Calculated properties

1. BaCuSF in P4/nmm: r2SCANh volume 19.0 Å³/atom
2. CrTcO4 in I4_1md: r2SCAN+U volume 10.4 Å³/atom
3. CsLa2CuSe4 in Cmcm: DFT-PBE volume 30.8 Å³/atom; vs lab value: volume = 29.83 Å³/atom (diffraction)
4. Mg3Ag in Fm-3m: DFT-r2SCAN volume 19.6 Å³/atom
5. NaLaSn in Pnma: DFT-r2SCAN volume 31.2 Å³/atom
6. LiNiO2 in I41/amd: DFT-r2SCAN volume 8.1 Å³/atom
7. EuOs4Si2P2 in I4/mmm: DFT-r2SCAN volume 14.8 Å³/atom
8. RbKNiP2 in Cmcm: DFT-r2SCAN volume 25.2 Å³/atom
9. TcCl4 in Cmce: r2SCAN+rVV10 volume 22.9 Å³/atom; vs lab value: TcCl4 (Pbca): volume = 24.69 Å³/atom (diffraction)
10. chalcopyrite GaAlAs2 in I-42d: DFT-r2SCAN volume 22.8 Å³/atom
11. Cs2Pd3Tl5 in R-3m: DFT-r2SCAN volume 30.8 Å³/atom
12. Ba2LaSb4 in R-3m: DFT-r2SCAN volume 38.6 Å³/atom
13. cinnabar (HgS) in P3121: r2SCAN+D4 volume 24.4 Å³/atom; vs lab value: volume = 23.55 Å³/atom (diffraction)
14. RbNdZnO3 in C2/m: DFT-r2SCAN volume 18.0 Å³/atom
15. V5O6 in P-1: r2SCAN+U volume 10.3 Å³/atom
16. LuScNi4 in F-43m: DFT-r2SCAN volume 13.8 Å³/atom
17. Y3Os8B6 in Fmmm: DFT-r2SCAN volume 13.6 Å³/atom
18. Tl7V2O2Cl9 in Pmmm: r2SCAN+U+rVV10 volume 23.4 Å³/atom
19. BaMg2Sb2 in I4/mmm: HSEsol volume 29.9 Å³/atom; vs lab value: BaMg2Sb2 (P-3m1): volume = 31.92 Å³/atom (diffraction)
20. (PH2Cl)(PCl3)(POCl3)·H2O in P1: r2SCAN+D4 volume 22.6 Å³/atom
21. Sr2Br3 in P6_3mc: HSEsol volume 32.2 Å³/atom
22. Ba2MnSb2 in Ibam: r2SCAN+rVV10 volume 36.1 Å³/atom
23. Ra2WMoO6 in R-3m: r2SCAN+U volume 14.3 Å³/atom
24. L12 Mn3Pt in Pm-3m: DFT-PBE volume 12.9 Å³/atom; vs lab value: volume = 14.08 Å³/atom (diffraction)
25. Eu2MgF6 in P-3: DFT-r2SCAN volume 12.9 Å³/atom
26. CaBrCl in P2_1/c: DFT-PBE volume 35.9 Å³/atom
27. KNbSe2 in P63/mmc: HSE06+D3 volume 21.3 Å³/atom; vs lab value: volume = 22.34 Å³/atom (diffraction)
28. KAuS in P-6m2: HSEsol volume 24.2 Å³/atom; vs lab value: KAuS (Cmcm): volume = 26.89 Å³/atom (diffraction)
29. Mg3Tc2H15 in R3: DFT-r2SCAN volume 9.3 Å³/atom
30. Sr2CaWO6 in Fm-3m: DFT-r2SCAN volume 14.1 Å³/atom; vs lab value: Sr2CaWO6 (P21/c): volume = 13.84 Å³/atom (293 K, diffraction)
31. Y2MnRhO6 in P2_1/c: DFT-PBE volume 11.4 Å³/atom
32. Tl2SnTe2 in Cm: r2SCAN+rVV10 volume 33.2 Å³/atom